Calculated properties

| crystal | symmetry | case | lab value | theory | remark | result |
|---|---|---|---|---|---|---|
| monoclinic benzene (C₆H₆) | P2₁/c | (001) plane strained biaxially by +3%, remaining dimensions unchanged | - | rVV10 | doubtful | hole mass (harmonic mean over directions) 2.751 m_e |
| orthorhombic InS | Pnnm | uniaxial strain ε = +1.5% along [001] | - | DFT (r2SCAN) | - | hole mass (harmonic mean over directions) 0.547 m_e; energy relative to the unstrained cell 1.076 meV/atom; uniaxial stress, positive in tension 0.922 GPa |
| tungstenite (WS₂) | P6₃/mmc | - | WS2 (single layer, P63/mmc): hole mass = 0.39 m_e (monolayer, film, 300 K, parabolic fit of ARPES bands) | r²SCAN+rVV10 | - | hole mass (harmonic mean over directions) 0.699 m_e |
| ScSnIO6 | P312 | - | - | MS-B86bl | doubtful | hole mass (harmonic mean over directions) 1.431 m_e |
| ScGeBiTe4 | - | sheet, +1.5% biaxial strain in its plane | - | DFT-PBEsol | - | hole mass (harmonic mean over directions) 0.517 m_e; energy relative to the unstrained cell 3.004 meV/atom; mean in-plane stress, positive in tension 1.505 N/m |
| monoclinic C₁₄H₁₂F₄At₂N₂ | P2₁/c | - | - | r²SCAN+D3(BJ) | doubtful: two programs disagree under rVV10 | hole mass (harmonic mean over directions) 3.687 m_e |
| monoclinic SrCd₂Br₆ | C2/m | - | - | DFT (LDA) | - | hole mass (harmonic mean over directions) 1.641 m_e |
| γ-MgH₂ | - | - | - | TM | - | hole mass (harmonic mean over directions) 1.195 m_e |
| rhombohedral InSbF₆ | R-3 | in the InAsF₆ lattice | - | rSCAN | doubtful | hole mass (harmonic mean over directions) 4.256 m_e |
| monoclinic Sn₂PtS₄Se₂ | C2/m | - | - | r²SCAN+D3(BJ) | - | hole mass (harmonic mean over directions) 0.489 m_e |
| hexagonal Ga₄Se₃S | P6₃mc | uniaxial strain ε = +1.2% along [1-100] | - | DFT (r2SCAN) | - | hole mass (harmonic mean over directions) 0.353 m_e |
| orthorhombic InAl₃As₃Sb | Amm2 | - | - | DFT (r2SCAN) | - | hole mass (harmonic mean over directions) 0.211 m_e |
| tetragonal Rb₂MgBr₂Cl₂ | I4/mmm | in the Cs₂MgBr₂Cl₂ lattice | - | hybrid DFT (HSE06) | doubtful | hole mass (harmonic mean over directions) 2.443 m_e |
| stolzite (PbWO₄) | - | uniaxial strain ∥ [001]: +1%, transverse dimensions constant | - | DFT-PBEsol | - | hole mass (harmonic mean over directions) 1.431 m_e; energy relative to the unstrained cell 0.233 meV/atom; uniaxial stress, positive in tension 0.922 GPa |
| orthorhombic Zn₃SSeTe | Imm2 | uniaxial strain ε = +1.5% along [010] | - | vdW-DF | - | hole mass (harmonic mean over directions) 0.280 m_e |
| PbTiP2O8 | C2/m | - | - | r²SCAN+rVV10 | doubtful | hole mass (harmonic mean over directions) 2.184 m_e |